First-principles data

MnNbTe<sub>5</sub> in No. 11 was studied in r²SCAN+rVV10, where its free-carrier plasma frequency equals 1.56 eV, its rms electron group velocity at E<sub>F</sub> equals 2.85 ×10⁵ m/s, its resistivity–mean free path product (ρλ) equals 63.4 ×10⁻¹⁶ Ω m², its lowest Drude plasma frequency equals 1.10 eV, its Drude plasma energy (maximum over directions) equals 2.01 eV and its resistivity × MFP along the best axis equals 43.5 ×10⁻¹⁶ Ω m². Ti<sub>11</sub>Co<sub>4</sub>Ga<sub>9</sub> in No. 65 was studied in DFT-r2SCAN, where its Ti 3d partial density of states at the Fermi level per eV per Ti atom equals 0.69, its Co 3d partial density of states at the Fermi level per eV per Co atom equals 0.30, its Ga 4s partial density of states at the Fermi level per eV per Ga atom equals 0.012 and its Ga 4p partial density of states at the Fermi level per eV per Ga atom equals 0.13. TaNb2In in P4/mmm was studied in DFT-r2SCAN, where its average Ta Bader charge equals 0.04 e, its average Nb Bader charge equals 0.34 e and its average In Bader charge equals -0.72 e. Within DFT-r2SCAN, Ni<sub>4</sub>Pd<sub>3</sub>Pt<sub>2</sub> in No. 12 is found to have a volume of 13.3 Å^3/atom. Within DFT-r2SCAN, K3H5P4O14 in C2/c is found to have a volume of 12.6 Å^3/atom. In experiments on it, the volume is 12.66 Å³/atom (diffraction). YO2 in P-1 was studied in DFT-r2SCAN, where its ΔE<sub>f</sub> equals -3.16 eV atom⁻¹. Within DFT-r2SCAN, Ta4Ga2C in Pbam is found to have a volume of 15.7 Å^3/atom. RuBe<sub>2</sub> in No. 194 was studied in DFT-r2SCAN, where its wavelength of the dip in R(λ) equals 400 nm and its reflectivity at the dip equals 54 %. HfTi2Te in Pnma was studied in DFT-r2SCAN, where its EFG V<sub>zz</sub> (Hf) equals -12.2 ×10²¹ V/m², its EFG asymmetry parameter η at the Hf site equals 0.70, its unsigned quadrupole coupling constant (QCC) of Hf equals 994 MHz, its highest pure quadrupole resonance frequency of hafnium equals 202 MHz, its EFG V<sub>zz</sub> (Te) equals -3.89 ×10²¹ V/m² and its EFG asymmetry parameter η at the Te site equals 0.35. Within DFT-r2SCAN, La4Sn2As in I-42d is found to have an EFG V<sub>zz</sub> (As) of 7.86 ×10²¹ V/m², an EFG asymmetry parameter η at the As site of 0.00, an unsigned quadrupole coupling constant (QCC) of As of 59.1 MHz and a highest pure quadrupole resonance frequency of arsenic of 29.5 MHz. TaRu<sub>5</sub> in No. 189 was studied in DFT-r2SCAN, where its Ta 5d partial density of states at the Fermi level per eV per Ta atom equals 0.68 and its Ru 4d partial density of states at the Fermi level per eV per Ru atom equals 1.03. Within DFT-r2SCAN, the 193Ir Mössbauer spectrum of Rh2IrGa4 in Cmmm is found to have an isomeric shift of iridium referred to Ir metal of -0.60 mm/s. Rb<sub>8</sub>Au<sub>5</sub>Cl in No. 82 was studied in DFT-r2SCAN, where its free-carrier plasma frequency equals 1.04 eV, its rms electron group velocity at E<sub>F</sub> equals 1.59 ×10⁵ m/s, its resistivity–mean free path product (ρλ) equals 78.7 ×10⁻¹⁶ Ω m², its lowest Drude plasma frequency equals 0.86 eV, its Drude plasma energy (maximum over directions) equals 1.12 eV and its resistivity × MFP along the best axis equals 69.8 ×10⁻¹⁶ Ω m². monoclinic BiAl2BO6 in C2/c, monoclinic was studied in DFT-r2SCAN, where its conduction-band effective mass equals 2.00 m_0. Within DFT-r2SCAN, Ti<sub>2</sub>C (dititanium carbide) in No. 62 is found to have a mean imaginary dielectric constant ε₂ due to interband transitions at wavelengths of 800 to 2500 nm of 29. Within r²SCAN+rVV10, InSiS<sub>3</sub> in No. 12 is found to have a ΔE<sub>f</sub> of -0.68 eV atom⁻¹. Within r²SCAN+rVV10, Fr<sub>2</sub>SiP<sub>2</sub> in No. 72 is found to have a first-neighbor distance r(Si–P) of 2.28 angstrom and a first-neighbor distance r(Fr–P) of 3.53 angstrom. Y<sub>3</sub>Ni<sub>3</sub>Si in No. 12 was studied in DFT-r2SCAN, where its energy width ΔE of the hyperbolic window equals 0.00 eV and its mean imaginary dielectric constant ε₂ due to interband transitions at wavelengths of 800 to 2500 nm equals 36. Within DFT-r2SCAN, NbFe<sub>4</sub>Ag in No. 216 is found to have an unscreened free-carrier plasma energy ħω_p of 3.48 eV, a lowest volume plasmon energy E<sub>p</sub> of 12.92 eV, a −ε′/ε″ (633 nm) of 0.02, a solar absorptance at zero transmittance of 39 %, a T<sub>vis</sub> of a 10 nm film of 19 % and a mean imaginary dielectric constant ε₂ due to interband transitions at wavelengths of 800 to 2500 nm of 51. V2O(BO3) in P21/c was studied in r²SCAN+U, where its average V Bader charge equals 1.77 e, its average B Bader charge equals 2.42 e and its average O Bader charge equals -1.49 e. Within DFT-r2SCAN, ordered TiTe<sub>0.5</sub>Se<sub>0.5</sub> in No. 14 is found to have a total magnetic moment per atom of 0.00 Bohr magnetons per atom. Within DFT-r2SCAN, Mg2CoIr5B2 in P4/mbm is found to have a first-neighbor distance r(Ir–B) of 2.15 angstrom, a first-neighbor distance r(Co–Ir) of 2.57 angstrom and a first-neighbor distance r(Mg–B) of 2.61 angstrom. Within r²SCAN+rVV10 shifted to the HSE06 gap, Tl<sub>5</sub>Se<sub>2</sub>Br in No. 140 is found to have a n<sub>o</sub>(589 nm) of 4.23 and a real part of the refractive index for E ∥ c at 589 nm of 3.98. Within r²SCAN+U, SrMnIrO<sub>6</sub> in No. 149 is found to have a m<sub>e</sub>* (DOS) of 5.3 m_0, a N<sub>C</sub> (300 K) of 3.1e+20 cm⁻³, an energy distance to the next-lowest conduction band with the same spin orientation of 0.38 eV, an effective mass of a hole (m*<sub>h</sub>) of 3.4 m_0, a m<sub>h</sub>* (DOS) of 4.9 m_0 and a hole effective density of states (Nv) at 300 K of 2.7e+20 cm⁻³. Nb<sub>2</sub>Te<sub>9</sub> in No. 2 was studied in r²SCAN+rVV10, where its average QTAIM atomic volume of Nb equals 14.9 Å³ and its average QTAIM atomic volume of Te equals 36.6 Å³. Pb<sub>2</sub>O<sub>3</sub> (lead sesquioxide) in No. 31 was studied in DFT-r2SCAN, where its hole mass parallel to the c-axis equals 0.90 m_0, its hole mass along the a-axis equals 1.1 m_0 and its hole eff. mass (b direction) equals 3.6 m_0. Within r²SCAN+rVV10, PrBr<sub>2</sub> in No. 160 is found to have a first-neighbor distance r(Pr–Br) of 3.01 angstrom. La<sub>3</sub>In in No. 139 was studied in DFT-r2SCAN, where its unscreened free-carrier plasma energy ħω_p equals 3.86 eV, its lowest principal unscreened plasma frequency equals 3.72 eV, its lowest volume plasmon energy E<sub>p</sub> equals 9.80 eV, its −ε′/ε″ (633 nm) equals 0.51, its solar absorptance at zero transmittance equals 33 % and its T<sub>vis</sub> of a 10 nm film equals 20 %. Within DFT-r2SCAN, LaIrCd in No. 63 is found to have a ρλ along the worst axis of 44.1 ×10⁻¹⁶ Ω m². CsPbRuBr6 in C2 was studied in r²SCAN+rVV10, where its DOS-weighted average of E − E<sub>VBM</sub> over occupied Ru 4d states equals -2.26 eV, its number of electrons in occupied 4p states per Br atom equals 5.4 and its DOS-weighted average of E − E<sub>VBM</sub> over occupied Br 4p states equals -2.84 eV. Cs<sub>3</sub>MnF<sub>7</sub> in No. 127 was studied in r²SCAN+U, where its C<sub>11</sub> equals 31.0 GPa, its C<sub>12</sub> equals 23.5 GPa, its C<sub>13</sub> equals 20.8 GPa, its C<sub>33</sub> equals 51.2 GPa, its C<sub>44</sub> equals 16.4 GPa and its C<sub>66</sub> equals 15.2 GPa. cubic Cs2LiGdAt6 in Fm-3m, cubic was studied in r²SCAN+rVV10, where its Gd-projected spin moment magnitude from a calculation with spin-orbit coupling equals 6.99 μB.